Q: What does rigid-ion Morse (force field) give for B4 magnesium oxide (+0.8% strain applied along the [0001] axis)?
A: The lowest zone-centre optic mode frequency (negative when imaginary) is 155.9 cm-1.

Task: estimate the PET-OMat-S (machine-learned potential) result for Ge3Sn (#12).
Answer: lowest zone-centre optic mode frequency (negative when imaginary) 58.29 cm-1

Q: What does PBE give for MoNb (#65) ((100)-plane biaxial strain: +3%)?
A: The DOS within ~0.2 eV of EF is 0.719 states/eV per atom, the mean Fermi velocity ⟨vF⟩ is 6.613 10⁵ m/s, the energy difference ΔE with respect to the unstrained lattice is 35.77 meV/atom and the mean in-plane stress (negative in compression) is 10.65 GPa.

Q: What does PBEsol give for InGa3Al2N6 (Cm) (+3% biaxial strain in the (010) plane)?
A: The volume per atom is 12 Å^3/atom.

Task: estimate the MACE-MPA-0 (machine-learned potential) result for NaCl-type cesium fluoride ((001)-plane biaxial strain: +3%).
Answer: volume per atom 29 Å^3/atom
In experiments on unstrained CsF (Fm-3m), the volume is 27.11 Å³/atom (diffraction).

Task: estimate the PBEsol result for Zn3Pb3S5Se (#156).
Answer: formation energy per atom -0.5 eV atom⁻¹

Q: What does LDA give for a freestanding sheet of Cd2AsBr (remark: doubtful: the k-mesh, or the interpolation on it, may be too coarse)?
A: The lowest zone-centre optic mode frequency (negative when imaginary) is 31.42 cm-1.

Q: What does r²SCAN give for GeSi3O8 (#12) ((010)-plane biaxial strain: +2%)?
A: The a-axis length is 8.636 Å, the lattice constant b is 5.400 Å, the length of lattice vector c is 4.329 Å, the ρ_calc is 4.686 g/cm3, the average nearest-neighbor distance is 1.771 Å and the shortest Ge nearest-neighbour distance is 1.852 Å.